DFT results

Mg2SnS4 (Pnma) by DFT (r2SCAN) -> conduction-band density-of-states effective mass 1.6 m_e, effective density of states in the conduction band at 300 K 4.9e+19 cm⁻³, energy separation to the next conduction band 0.00 eV, m_h* 1.8 m_e, density of states effective mass of holes 3.1 m_e, effective DOS N_v (T = 300 K) 1.4e+20 cm⁻³
CoRh2Pt8 (C2/m) by r2SCAN + SOC -> MAE density 1.61 MJ/m³, MAE 1.6 meV per magnetic atom, anisotropy field B_a 8.6 T, magnetic hardness parameter 3.03, BH_max limit 44 kJ/m³, magnetization due to electron spin 0.47 T
La12In3Ga (P4/mmm) by DFT (r2SCAN) -> saturation magnetic polarisation J_s 0.062 T, spin polarization at E_F 14 %
Ca2SnO4 (Imma) by DFT (r2SCAN) -> shear modulus of elasticity 40.3 GPa, Young modulus 108 GPa, Poisson's coefficient ν 0.34, density ρ 4.26 g/cm^3, inverse volume compressibility 114 GPa, universal anisotropy index A^U 1.3; vs lab value: Ca2SnO4 (orthorhombic Pb2PtO4-type, Pbam): bulk modulus = 125 GPa (300 K, high-pressure synchrotron powder XRD)
CaLaCuSe3 (Cmcm) by r2SCAN+rVV10 -> energy spacing of the two uppermost valence bands 0.00 eV
Cs4MnAs2S8 (P-1) by r2SCAN+rVV10 -> 44 component of the elastic stiffness tensor in Voigt notation 7.8 GPa, 55 component of the elastic stiffness tensor in Voigt notation 11.8 GPa, 66 component of the elastic stiffness tensor in Voigt notation 7.8 GPa, 14 component of the elastic stiffness tensor in Voigt notation -1.8 GPa, 15 component of the elastic stiffness tensor in Voigt notation 3.6 GPa, 16 component of the elastic stiffness tensor in Voigt notation -1.5 GPa
Rb3K3NiBr8 (R-3m) by hybrid DFT (HSE06) -> calculated electronic band gap 3.95 eV
CrNi15Ge4 (P4/mmm) by DFT (r2SCAN) -> site-projected magnetic moment of Cr 2.27 μ_B
YCuGa4 (Cmcm) by DFT (r2SCAN) -> Y-4d N(E_F) per eV per Y atom 0.47, Cu-3d N(E_F) per eV per Cu atom 0.096, Ga-4s N(E_F) per eV per Ga atom 0.085, Ga-4p N(E_F) per eV per Ga atom 0.21
Mn2AlCr3S8 (R-3m) by r2SCAN shifted to the HSE06 gap -> RI at 589 nm (polarization ⊥ c) 2.93, refractive index at 589 nm for light polarized along c 2.92
Nd3Bi7 (Immm) by r2SCAN+rVV10 -> mean atoms-in-molecules (AIM) charge on Nd 1.45 e, mean atoms-in-molecules (AIM) charge on Bi -0.62 e
C4H6F4O2 (P21/c) by hybrid DFT (HSE06) -> calculated electronic band gap 7.93 eV
Ca8Zn3CoSi8O28 (P-4) by r2SCAN+U -> B/G ratio 2.60, longitudinal speed of sound 6.64 km s⁻¹, transverse speed of sound 3.35 km s⁻¹, average acoustic velocity 3.76 km s⁻¹, characteristic Debye temperature Θ 479 K, minimum lattice contribution to the thermal conductivity 1.4 W m-1 K-1
Y3Ni4B4C3 (I4/mmm) by DFT (r2SCAN) -> CIELAB lightness 76, CIELAB red-green coordinate a* 2, CIE 1976 b* coordinate -1, colour coordinate C* (CIELAB) 2
Ru2O5 (C2/c) by DFT (r2SCAN) -> EFG V_zz (Ru) 2.84 ×10²¹ V/m², asymmetry parameter of the electric field gradient at Ru 0.84, Ru quadrupolar coupling magnitude 31.6 MHz, max. NQR freq. (Ru) 8.57 MHz
Y6Al2SiS14 (P3) by DFT (r2SCAN) -> m_e* (∥ ab) 1.9 m_e, m_e* along c 1.2 m_e